Simulation summary

w-indium nitride
functional: DFT-PBE
elastic constant C44: 46.53 GPa
Poisson's ratio (Hill average): 0.304
Vickers hardness (empirical estimate): 7.704 GPa
longitudinal speed of sound in a polycrystal: 5.295 km/s
transverse speed of sound in a polycrystal: 2.808 km/s
elastic Debye temperature: 366.8 K
lab value: Vickers hardness 11.2 GPa, Debye temperature 674 K (300 K); InN (P63mc): C44 55 GPa (film, grazing-incidence inelastic x-ray scattering)

AlAsGaSb (R3m, No. 160)
functional: SevenNet-l3i5+D3(BJ) (machine-learned potential)
elastic constant C44: 22.71 GPa

Sc2Sb2SeTe5 (R3m)
functional: SevenNet-0+D3(BJ) (machine-learned potential)
elastic constant C44: 10.75 GPa
Poisson's ratio (Hill average): 0.356
longitudinal speed of sound in a polycrystal: 3.154 km/s
transverse speed of sound in a polycrystal: 1.491 km/s
elastic Debye temperature: 162.6 K

simple cubic Bi (Pm-3m)
functional: DFT-PBE
elastic constant C44: 5.40 GPa
Poisson's ratio (Hill average): 0.337
lab value: Bi (R-3m): Poisson's ratio 0.33 (293 K, isotropic solid)

PtRu4 (I4/mmm, No. 139)
functional: PET-OMat-S (machine-learned potential)
elastic constant C44: 152.3 GPa
Poisson's ratio (Hill average): 0.270
longitudinal speed of sound in a polycrystal: 5.740 km/s
transverse speed of sound in a polycrystal: 3.220 km/s
elastic Debye temperature: 440.6 K

Al3AsNP (P3m1, No. 156)
functional: DFT-PBE
elastic constant C44: 39.12 GPa
Poisson's ratio (Hill average): 0.318
Vickers hardness (empirical estimate): 5.607 GPa
longitudinal speed of sound in a polycrystal: 6.706 km/s
transverse speed of sound in a polycrystal: 3.466 km/s
elastic Debye temperature: 440.9 K

GeSi (P63mc, No. 186), P63mc before relaxation
functional: GFN1-xTB (tight binding)
elastic constant C44: 29.13 GPa

CaGe2O6Sr (P4/mmm, No. 123)
functional: rigid-ion Morse (force field)
elastic constant C44: 154.7 GPa

Li2NbO6V (R3, No. 146)
functional: CHGNet 0.3.0 (machine-learned potential)
elastic constant C44: 37.92 GPa
Poisson's ratio (Hill average): 0.263
longitudinal speed of sound in a polycrystal: 5.846 km/s
transverse speed of sound in a polycrystal: 3.313 km/s
elastic Debye temperature: 501.6 K

NbO8Ru3 (R-3, No. 148)
functional: MACE-MPA-0 (machine-learned potential)
elastic constant C44: 113.7 GPa

magnesium diboride (P6/mmm, No. 191), constrained to the HoB2 lattice
functional: MACE-MPA-0 (machine-learned potential)
elastic constant C44: 28.94 GPa
Poisson's ratio (Hill average): 0.172
longitudinal speed of sound in a polycrystal: 8.442 km/s
transverse speed of sound in a polycrystal: 5.312 km/s
elastic Debye temperature: 767.0 K
lab value: unstrained MgB2 (phase not stated): Debye temperature 1050 K (calorimetric, from fields 0-9 T, specific heat)

Al6Ni2PtRh3 (P4mm, No. 99)
functional: PET-OMat-S (machine-learned potential)
elastic constant C44: 102.6 GPa
Poisson's ratio (Hill average): 0.325
longitudinal speed of sound in a polycrystal: 5.743 km/s
transverse speed of sound in a polycrystal: 2.922 km/s
elastic Debye temperature: 412.1 K

Al2AsIn2N5 (R3m, No. 160)
functional: PET-OMat-S (machine-learned potential)
elastic constant C44: 55.94 GPa
Poisson's ratio (Hill average): 0.328
longitudinal speed of sound in a polycrystal: 6.064 km/s
transverse speed of sound in a polycrystal: 3.071 km/s
elastic Debye temperature: 430.6 K

AsMgPZn2 (P3m1, No. 156)
functional: PET-MAD-S 1.6 (machine-learned potential)
elastic constant C44: 20.62 GPa

MgSe2Zn (R3m, No. 160)
functional: PET-MAD-S 1.6 (machine-learned potential)
elastic constant C44: 18.74 GPa

TiMoS3Se (P3m1)
functional: DFT (LDA)
elastic constant C44: 10.37 GPa
Poisson's ratio (Hill average): 0.297

germanium (Pm-3m, No. 221), external pressure of 10 GPa
functional: DFT-PBE
elastic constant C44: 8.89 GPa

platinum (Fm-3m, No. 225)
functional: AM05
elastic constant C44: 78.02 GPa
lab value: C44 76.5 GPa (fcc)

Be (P63/mmc)
functional: PET-OMAD-S (machine-learned potential)
elastic constant C44: 147.9 GPa
Poisson's ratio (Hill average): 0.092
longitudinal speed of sound in a polycrystal: 12.47 km/s
transverse speed of sound in a polycrystal: 8.359 km/s
elastic Debye temperature: 1370 K
lab value: C44 166.2 GPa (hexagonal, single crystal, 75 K), Poisson's ratio 0.05 (hexagonal), longitudinal speed of sound 12.5 km/s, transverse speed of sound 8.89 km/s, Debye temperature 1000 K (hexagonal, mean characteristic temperature)

GaInO3 (R3c, No. 161)
functional: PET-OMAD-S (machine-learned potential)
elastic constant C44: 64.61 GPa

rock-salt hafnium nitride (Fm-3m, No. 225)
functional: DFT-PBE
elastic constant C44: 123.0 GPa
Poisson's ratio (Hill average): 0.253
longitudinal speed of sound in a polycrystal: 5.919 km/s
transverse speed of sound in a polycrystal: 3.404 km/s
elastic Debye temperature: 497.5 K
lab value: C44 150 GPa (rock salt), Poisson's ratio 0.25 (cubic), Debye temperature 291 K (NaCl type, 298 K, diffraction, X-ray Debye-Waller factors)

S2Se2TeZn5 (R3m, No. 160)
functional: PET-MAD-S 1.6 (machine-learned potential)
elastic constant C44: 26.20 GPa

C2CrHf (R-3m, No. 166)
functional: SevenNet-0 (machine-learned potential)
elastic constant C44: 145.8 GPa
Poisson's ratio (Hill average): 0.258
longitudinal speed of sound in a polycrystal: 5.782 km/s
transverse speed of sound in a polycrystal: 3.301 km/s
elastic Debye temperature: 499.7 K

In6PAs5 (P3m1)
functional: DFT (LDA)
elastic constant C44: 24.67 GPa
Poisson's ratio (Hill average): 0.301
Vickers hardness (empirical estimate): 4.237 GPa
longitudinal speed of sound in a polycrystal: 4.207 km/s
transverse speed of sound in a polycrystal: 2.244 km/s
elastic Debye temperature: 248.2 K